Computed values

compound; symmetry; system; theory; remark; result; experiment
AgAuTe2Se2; P2/c; -; r²SCAN+rVV10; -; volume 25.8 Å³ per atom; -
orthorhombic SiAs2; Pbam; -; r²SCAN+rVV10; -; net moment 0.00 μB per atom; -
Pd4GeAs3 (011); Pm; -; the study of adsorption in HSE06 (starting from r²SCAN's structures); -; adsorption energy of H by HSE06 -0.066 eV; -
Hf5BN4; I4/m; Ta as a dilute alloying solute; r²SCAN; -; "heat of solution of Ta 0.79 eV; heat of solution of Ta at saturation 1.18 eV; change of volume by one atom of Ta -3.0 Å³"; -
wurtzite ZnTe; P63mc; -; r²SCAN; -; computed least direct gap 1.83 eV; ZnTe (P63mc): band gap 2.3 eV (nanostructure, micro-photoluminescence of single nanowires at room temperature)
Gd5Si2BO13; Pm; -; r²SCAN; the magnetic order is undecided; net moment 0.33 μB per atom; -
Sc4HfN4; C2/m; -; r²SCAN; -; "shear modulus 137 GPa; Young's modulus 328 GPa"; -
intermetallic Fe5Ni4; I4/mmm; -; r²SCAN; -; "mean surface energy of the equilibrium shape 2.46 J/m²; share of the equilibrium shape on its main form of face 44 %; flatness of the equilibrium shape 1; elongation of the equilibrium shape 1.02; sphericity of the equilibrium shape 0.95; formation energy of a 5 nm particle 0.131 eV per atom"; -